DFT results

Compound	Symmetry	Case	Method	Remark	ω<sub>max</sub>(Γ) [cm⁻¹]	measured
AgCuCdSnS<sub>4</sub>	I-4	-	PET-MAD-S 1.6+D3(BJ) (machine-learned potential)	without LO-TO splitting	326	-
ZrSnTe<sub>4</sub>	P2/m	-	r2SCAN+D3(BJ)	without LO-TO splitting	199	-
ZrVC	C2/m	-	PET-OMAD-S (machine-learned potential)	without LO-TO splitting	676	-
Ba2Ta2O7	Imma	-	SevenNet-l3i5 (machine-learned potential)	without LO-TO splitting	802	-
KCuCl2	I-42d	-	PBEsol	without LO-TO splitting	273	-
AgNCO	P2<sub>1</sub>/m	-3% uniaxial strain along [100]	rVV10	without LO-TO splitting	2161	unstrained AgNCO (P21/m): highest zone-centre phonon 2152 cm⁻¹ (powder, FT-IR absorption)
KIF2	P63/mmc	-	HSE06	without LO-TO splitting	476	-
CaYPd<sub>4</sub>In<sub>2</sub>	P-6m2	-	MACE-MPA-0 (machine-learned potential)	without LO-TO splitting	173	-
wurtzite GaSb	-	-	r2SCAN	without LO-TO splitting	224	GaSb (zinc blende, F-43m): highest zone-centre phonon 225.6 cm⁻¹ (Raman scattering)
Ba<sub>2</sub>Sc<sub>2</sub>O<sub>5</sub>	C2/m	-	PBEsol	without LO-TO splitting	606	-
Cd3HgS2Se2	R3m	-	Stillinger-Weber (force field)	without LO-TO splitting	363	-
AgNO<sub>3</sub>	R-3c	-	PBEsol	without LO-TO splitting	1289	-
Li<sub>2</sub>ThPbSe<sub>4</sub>	P2/m	-	PET-MAD-S 1.6 (machine-learned potential)	without LO-TO splitting	255	-
ZnAl<sub>2</sub>O<sub>4</sub> spinel	-	-0.75% uniaxial strain along [111]	r2SCAN	without LO-TO splitting	785	unstrained ZnAl2O4 (Fd-3m): highest zone-centre phonon 758 cm⁻¹ (single crystal, Raman)
Lu2PbI2	R-3m	-	rVV10	without LO-TO splitting	132	-
Ga<sub>2</sub>NP	P3m1	-	PBEsol	without LO-TO splitting	618	-
VWNbC<sub>3</sub>	Imm2	-	PBEsol	without LO-TO splitting	678	-
Sr<sub>2</sub>Cr<sub>3</sub>As<sub>2</sub>O<sub>2</sub>	I-4m2	-2% biaxial strain in the (001) plane	r2SCAN	without LO-TO splitting	546	-
YScCu2	Fm-3m	-	HSE06	without LO-TO splitting	202	-
Hg<sub>6</sub>ZnS<sub>2</sub>Se<sub>5</sub>	R3m	on the lattice of Cd6ZnS2Se5	r2SCAN	without LO-TO splitting	268	-
B<sub>3</sub>PAsSb	P3m1	at 2 GPa	r2SCAN	without LO-TO splitting	794	-
HfAl<sub>7</sub>	Fm-3m	-	PBEsol	without LO-TO splitting	334	-
Ca<sub>2</sub>ZnO<sub>3</sub>	Immm	on the lattice of Sr2ZnO3	PBEsol	without LO-TO splitting	524	-
Na<sub>4</sub>H<sub>2</sub>O<sub>2</sub>BrCl	Pm	-	HSE06	without LO-TO splitting	3827	-
MgHg<sub>3</sub>S<sub>4</sub>	P3m1	+2.25% shear strain between [1-100] and [0001]	MACE-MPA-0 (machine-learned potential)	without LO-TO splitting	308	-
BaIrAsO<sub>6</sub>	P312	-	HSE06	without LO-TO splitting	746	-
Mg<sub>2</sub>CdZnTe<sub>4</sub>	P-4m2	+3% biaxial strain in the (110) plane	r2SCAN	without LO-TO splitting	288	-
CoBiS	Pmn21	-	r2SCAN	without LO-TO splitting	325	-
Sr<sub>2</sub>CaPt<sub>3</sub>Si<sub>6</sub>	C2/m	-	PBEsol	without LO-TO splitting	366	-
InGa<sub>4</sub>P<sub>5</sub>	I-4m2	-	PBEsol	without LO-TO splitting	374	-
Sr2Mg3O5	Immm	-0.8% uniaxial strain along [001]	SevenNet-l3i5+D3(BJ) (machine-learned potential)	without LO-TO splitting	591	-
chalcopyrite CdGeAs2	I-42d	at 2 GPa	PBEsol	without LO-TO splitting	271	CdGeAs2 (I-42d): highest zone-centre phonon 274 cm⁻¹ (at room temperature, by Raman scattering, on a slice of an ingot)